DFT results

PBE gives NiCoGeSi [Pmm2] (-2.25% uniaxial strain parallel to [100]) a computed band gap of 0.00 eV. PBEsol gives HfMoO5 [Pm] (-1.5% biaxial strain in the (001) plane) a longest distance from O to its first shell of neighbours of 2.121 Å and a strain normal to the (001) plane of 0.833 %. HSE06@PBE gives cubic calcium hafnium oxide a computed smallest direct gap of 5.771 eV. PBEsol predicts that Co2NF [P-4m2] (remark: without LO-TO splitting) has a top optical phonon of 919 cm⁻¹. PBE+D3(BJ) predicts that HgSc2O2Te2 [R3m] has a volume of 21.8 Å³ per atom. PBEsol predicts that rutile TiO2 [P42/mnm] has a volume of 10.4 Å³ per atom. Experiment gives it a volume of 10.39 Å³/atom (300 K, diffraction). PBE gives Zn3Ge2 [P4/mbm] a volume of 18.2 Å³ per atom. LDA predicts that ReMoS4 [P-6m2] has a density of states at the Fermi level of 0.547 states/eV per atom. PBE predicts that Mn5B2As [I4/mcm] has a lattice constant a of 5.610 Å and a lattice constant c of 10.56 Å. PBE gives InH2F [P4/mmm] a bulk modulus of 54 GPa. PBE predicts that VFeSr2O6 [P4/mmm] (lattice fixed to that of Ca2FeVO6) has a density of states within about 0.2 eV of the Fermi level of 0.255 states/eV per atom, a spin polarisation near the Fermi level of -44.31 % and a largest spin moment on one atom of 2.304 μB. r2SCAN gives VInRbO4 [Imm2] a largest spin moment on one atom of 0.880 μB. PBEsol predicts that a sheet of WReS4 has a density of states within about 0.2 eV of the Fermi level of 0.476 states/eV per atom. LDA gives Mg5CdTe6 [C2] a lattice constant a of 7.203 Å, a lattice constant b of 4.205 Å, a lattice constant c of 20.39 Å, a density of 5.380 g/cm³, a mean distance to the nearest neighbour of 2.862 Å and a β of the conventional cell of 92.63 °. PBEsol predicts that a sheet of ordered Sb2Se1.5Te1.5 (biaxial in-plane strain ε = +4.5%) (remark: doubtful) has an ionization potential of 5.15 eV. PBE predicts that ordered PtIrGe0.5Si1.5 [Pm] has a mean distance from the Ir site to its 10 nearest neighbours of 2.667 Å. PBE gives GeSi2 [P-3m1] a mean electron mass of 0.28 electron masses. PBEsol gives WO2 [P42/mnm] (on the lattice of SnO2) a density of states within about 0.2 eV of the Fermi level of 0.830 states/eV per atom. revPBE predicts that Hf2ZrC3 [P-3m1] (remark: doubtful: it includes the strain energy of another functional's geometry) has an energy of formation of -0.97 eV per atom. PBEsol predicts that Na6SbBi [P-6m2] (+1% uniaxial strain parallel to [0001]) has an energy relative to the unstrained cell of 0.252 meV/atom and a uniaxial stress, positive in tension of 0.422 GPa. LDA gives In3Mg [P4/mmm] (P4/mmm starting geometry) a computed band gap of 0.00 eV. PBE predicts that Al2Mo [I4/mmm] (remark: without LO-TO splitting) has a top optical phonon of 308 cm⁻¹. GFN1-xTB (tight binding) gives Ti6ZrN7 [C2/m] (remark: without LO-TO splitting) a top optical phonon of 496 cm⁻¹. GW (G₀W₀@PBE) gives rock-salt LiCl [Fm-3m] a computed band gap of 9.16 eV. When it is measured, the band gap is 9.5 eV (NaCl structure, approximate value).